DFT results

r2SCAN meta-GGA predicts that Sr2Bi2S7 (space group Imma) (at 4 GPa) (remark: doubtful) has a D(E) averaged from about 0.4 eV below to about 0.4 eV above EF of 0.281 states/eV per atom.
PBEsol+DMFT gives CuGa2S4 (space group P-3m1) a max. long-lived d moment (PM state) of 0.079 μ_B, a largest unscreened (instantaneous) d-shell local moment of 0.528 μ_B and a mass enhancement m*/m of 1.060.
M06-SX gives Ta₇Ir (space group Pm-3) a computed Eg of 0.00 eV.
SevenNet-l3i5 (machine-learned potential) gives Pd₁₀AlGaAs₂ (space group I4/mmm) a volume per atom of 15.9 Å3/atom.
DFT (PBEsol) predicts that LaMgPO (space group R-3m) has a volume per atom of 19.3 Å3/atom.
r2SCAN meta-GGA predicts that Ca₂LaInS₄ (space group Imma) (Imma configuration, 46% heteroatomic pairs) has a formation energy of -1.97 eV per atom.
Measurements on unstrained AgAlO2 (R-3m) find an optical gap of 3.6 eV (powder, diffuse reflectance). HSE06 hybrid DFT predicts that 3R-AgAlO₂ (under uniaxial strain of -0.8% in the [1-100] direction) has a computed Eg of 2.85 eV.
rev-vdW-DF2 gives Hf3S4Te2 (space group P-3m1) a formation energy of -1.41 eV per atom.
PBEsol+D3(BJ) predicts that AuS (space group P6₃/mmc) has a D(E) averaged from about 0.2 eV below to about 0.2 eV above EF of 0.639 states/eV per atom, a ⟨vF⟩ of 5.160 10⁵ m/s and an energy difference ΔE with respect to the P21/c phase of 257.9 meV atom⁻¹.
OFR2 gives La₂Ru₂SnSi (space group P4mm) a D(E) averaged from about 0.2 eV below to about 0.2 eV above EF of 0.840 states/eV per atom.
MACE-MPA-0 (machine-learned potential) gives BaCaCu₈As₄ (space group C2/m) a bulk modulus B of 52 GPa.
r2SCAN meta-GGA gives NbPtSe2Te2 (space group P-3m1) (remark: doubtful: it includes the strain energy of another functional's geometry) a formation energy of -0.48 eV per atom.